{"compound": "tetragonal magnesium metal", "space_group": "I4/mmm", "method": "r²SCAN", "remark": "doubtful", "⟨v_F⟩ [10⁵ m/s]": 10.62}
{"compound": "GaBAsSb", "space_group": "R3m", "system": "at 1 GPa", "method": "SCAN", "remark": "doubtful", "⟨v_F⟩ [10⁵ m/s]": 9.836}
{"compound": "In2Cd", "space_group": "I4/mmm", "system": "on the lattice of Hg2Cd", "method": "PBEsol", "remark": "doubtful", "⟨v_F⟩ [10⁵ m/s]": 12.76}
{"compound": "NiAg", "space_group": "P-6m2", "method": "r²SCAN", "⟨v_F⟩ [10⁵ m/s]": 3.461}
{"compound": "trigonal ZrMoN2", "space_group": "P-3m1", "method": "PBE", "⟨v_F⟩ [10⁵ m/s]": 3.319}
{"compound": "monoclinic AuGaSSe", "space_group": "Cm", "system": "-0.5% (001) biaxial strain", "method": "PBE+D3(BJ)", "⟨v_F⟩ [10⁵ m/s]": 2.986, "elastic strain energy [meV/atom]": 0.454, "⟨σ_∥⟩ (tension positive) [GPa]": -0.643}
{"compound": "cubic WMn2Sn", "space_group": "Fm-3m", "method": "r²SCAN", "⟨v_F⟩ [10⁵ m/s]": 3.013}
{"compound": "tetragonal ZnMg", "space_group": "P4/mmm", "method": "PBEsol", "remark": "doubtful", "⟨v_F⟩ [10⁵ m/s]": 11.84}
{"compound": "PbSnBi2", "space_group": "P3m1", "system": "-0.75% biaxial strain in the (0001) plane", "method": "PBE", "remark": "doubtful", "⟨v_F⟩ [10⁵ m/s]": 5.857}
{"compound": "MgAl3", "space_group": "Cmmm", "method": "r²SCAN", "remark": "doubtful", "⟨v_F⟩ [10⁵ m/s]": 10.58}
{"compound": "BiSe", "space_group": "Fm-3m", "method": "PBE+D3(BJ)", "remark": "doubtful", "⟨v_F⟩ [10⁵ m/s]": 9.882}
{"compound": "trigonal AuGa2", "space_group": "P-3m1", "method": "r²SCAN", "remark": "doubtful", "⟨v_F⟩ [10⁵ m/s]": 11.51}
{"compound": "trigonal CuGaOS", "space_group": "P3m1", "method": "PBEsol", "remark": "doubtful", "⟨v_F⟩ [10⁵ m/s]": 3.634}
{"compound": "hexagonal HfZrN2", "space_group": "P-6m2", "system": "uniaxial [1-100] strain of +1.6%", "method": "r²SCAN", "remark": "doubtful", "⟨v_F⟩ [10⁵ m/s]": 4.773}
{"compound": "hcp rhenium", "space_group": "P6_3/mmc", "method": "PW91", "remark": "doubtful", "⟨v_F⟩ [10⁵ m/s]": 5.007}
{"compound": "hexagonal hafnium mononitride", "space_group": "P6_3/mmc", "system": "at 15 GPa", "method": "LAK", "remark": "doubtful", "⟨v_F⟩ [10⁵ m/s]": 5.316}
{"compound": "FeO", "space_group": "Fm-3m", "system": "-1% biaxial strain in the (001) plane", "method": "LDA", "⟨v_F⟩ [10⁵ m/s]": 3.103, "largest atomic spin magnetic moment [μB]": 3.343, "elastic strain energy [meV/atom]": 1.354, "⟨σ_∥⟩ (tension positive) [GPa]": -1.962, "expt.": "FeO (Fm-3m): ordered moment = 4.03 μB (for Fe, for the composition Fe₀.₉₉O, at 8 K, by neutron diffraction, on a powder)"}
{"compound": "monoclinic GaAl", "space_group": "C2/m", "method": "r²SCAN", "⟨v_F⟩ [10⁵ m/s]": 13.40}
{"compound": "hcp Au", "space_group": "P63/mmc", "method": "LDA", "⟨v_F⟩ [10⁵ m/s]": 12.33}
{"compound": "Ag2Hg", "space_group": "P6/mmm", "method": "r²SCAN", "remark": "doubtful", "⟨v_F⟩ [10⁵ m/s]": 11.35}
{"compound": "hexagonal zirconium mononitride", "space_group": "P6_3/mmc", "method": "AM05", "remark": "doubtful", "⟨v_F⟩ [10⁵ m/s]": 4.759}
{"compound": "Al3In", "space_group": "Pm-3m", "system": "+1.5% biaxial strain in the (111) plane", "method": "LDA", "remark": "doubtful", "⟨v_F⟩ [10⁵ m/s]": 11.93, "elastic strain energy [meV/atom]": 1.625}
{"compound": "L21 TiCo2Sn", "method": "PBEsol", "⟨v_F⟩ [10⁵ m/s]": 3.092, "largest atomic spin magnetic moment [μB]": 1.054, "expt.": "ordered moment = 1.03 μB (for Co, Moment per Co)"}
{"compound": "PdMn", "space_group": "P4/mmm", "system": "on the lattice of NiMn", "method": "r²SCAN+rVV10", "remark": "doubtful", "⟨v_F⟩ [10⁵ m/s]": 5.765}
{"compound": "orthorhombic Hg2SSe", "space_group": "Amm2", "system": "in the unit cell of Pb2SSe", "method": "LDA", "⟨v_F⟩ [10⁵ m/s]": 2.780}
{"compound": "rhombohedral TlInNP", "space_group": "R3m", "system": "at 6 GPa", "method": "PBE", "remark": "doubtful", "⟨v_F⟩ [10⁵ m/s]": 4.038}
{"compound": "molybdenum", "method": "PW91", "⟨v_F⟩ [10⁵ m/s]": 7.859}
{"compound": "AuGaOTe", "space_group": "R3m", "system": "at 2 GPa", "method": "AM05", "remark": "doubtful", "⟨v_F⟩ [10⁵ m/s]": 8.431}
{"compound": "tetragonal TaTiN2", "space_group": "P4/mmm", "method": "WC", "⟨v_F⟩ [10⁵ m/s]": 9.023}
{"compound": "monoclinic selenium", "space_group": "C2/m", "system": "at 0.5 GPa", "method": "PBE", "⟨v_F⟩ [10⁵ m/s]": 5.715}
{"compound": "Li2CdSn", "space_group": "Fm-3m", "method": "LDA", "remark": "doubtful", "⟨v_F⟩ [10⁵ m/s]": 9.546}
{"compound": "tetragonal Pt2NBr", "space_group": "P-4m2", "system": "in the unit cell of Pt2NI", "method": "PBEsol", "⟨v_F⟩ [10⁵ m/s]": 1.938}